{"compound": "BaAuZn2Ga", "space_group": "Imm2", "method": "MACE-MPA-0 (machine-learned potential)", "Voigt–Reuss–Hill shear modulus [GPa]": 10.80, "VRH Young's modulus [GPa]": 29.81, "Poisson's ratio (Voigt–Reuss–Hill average)": 0.380, "longitudinal wave velocity of the polycrystalline aggregate [km/s]": 2.700, "polycrystalline transverse sound velocity [km/s]": 1.190, "Debye temperature Θ_D from the average sound velocity [K]": 140.1}
{"compound": "MgSc2Se4", "space_group": "R-3m", "method": "rVV10", "softest optical mode frequency at q = 0 (negative if unstable) [cm⁻¹]": 24.58}
{"compound": "Ba3CdSn2O8", "space_group": "Pm", "method": "PBEsol", "direction-averaged hole mass m_h (harmonic mean) [m₀]": 2.068, "Voigt–Reuss–Hill shear modulus [GPa]": 38.40, "VRH Young's modulus [GPa]": 100.3, "maximum phonon frequency at Γ (simulation cell) [cm⁻¹]": 567.2, "energy of mixing ΔE_mix (reference states: Ba2SnO4 and Cd2SnO4, both in space group Pbam) [meV atom⁻¹]": 13.81, "Poisson's ratio (Voigt–Reuss–Hill average)": 0.305}
{"compound": "ScBi3S6", "space_group": "#148", "method": "r²SCAN", "E_f [eV per atom]": -0.8}
{"compound": "Nb4Se3S5", "space_group": "Cm", "method": "HSE06+D3(BJ)", "density of electronic states g(E) within roughly 0.4 eV on either side of the Fermi level [states/eV per atom]": 0.406, "energy of mixing ΔE_mix (reference states: NbSe2 and NbS2, both in space group P-3m1) [meV atom⁻¹]": 1.078}
{"compound": "K4SSe", "space_group": "#123", "method": "PBEsol+D3(BJ)", "E_f [eV per atom]": -1.2}
{"compound": "selenium dioxide (SeO2)", "space_group": "#26", "method": "DD-r2SCANH", "calculated minimum direct band gap [eV]": 6.708}
{"compound": "delafossite copper indium oxide", "space_group": "#166", "system": "-0.75% uniaxial strain along [11-20]", "lab value": "unstrained CuInO2 (3-layer polytype, R-3m): highest zone-centre phonon 678 cm⁻¹ (powder, Raman)", "method": "MACE-MPA-0 (machine-learned potential)", "remark": "without LO-TO splitting", "highest-frequency Γ mode without LO–TO splitting [cm⁻¹]": 581}
{"compound": "HfSnO4", "space_group": "#15", "system": "+0.75% biaxial strain in the (100) plane", "method": "HSE06", "calculated band gap [eV]": 4.8}
{"compound": "strontium dialuminate (SrAl4O7)", "space_group": "#15", "system": "+2% uniaxial strain along [010], other dimensions held", "method": "PBEsol", "remark": "without LO-TO splitting", "highest-frequency Γ mode without LO–TO splitting [cm⁻¹]": 914}
{"compound": "Ta2Ti2GeSi", "space_group": "#99", "system": "+1.5% shear strain between [110] and [001]", "method": "HISS+SOC", "density of electronic states g(E) within roughly 0.2 eV on either side of the Fermi level [states/eV per atom]": 0.362, "energy relative to the unstrained structure [meV atom⁻¹]": 0.916, "tangential stress [GPa]": 1.292}
{"compound": "Ga2NSb", "space_group": "#26", "system": "+2.4% uniaxial strain along [100]", "method": "r²SCAN", "softest optical mode frequency at q = 0 (negative if unstable) [cm⁻¹]": 47.48}
{"compound": "Mn2FeSi", "space_group": "F-43m", "method": "HISS", "remark": "not the ground state; doubtful: the cell isn't fully relaxed", "calculated band gap [eV]": 0.0}
{"compound": "indium monoxide (InO)", "space_group": "#71", "method": "r²SCAN", "softest optical mode frequency at q = 0 (negative if unstable) [cm⁻¹]": 136.4, "directionally averaged lattice thermal conductivity κ_L at 300 K [W m-1 K-1]": 23.77, "direction-averaged lattice contribution to the thermal conductivity at 300 K with every element isotopically pure [W m-1 K-1]": 23.80}
{"compound": "CaIn4Zn2", "space_group": "#139", "method": "PBEsol", "remark": "without LO-TO splitting", "highest-frequency Γ mode without LO–TO splitting [cm⁻¹]": 219}
{"compound": "Mg4STe3", "space_group": "#8", "system": "-2% biaxial strain in the (001) plane", "method": "HSE06", "calculated minimum direct band gap [eV]": 2.780}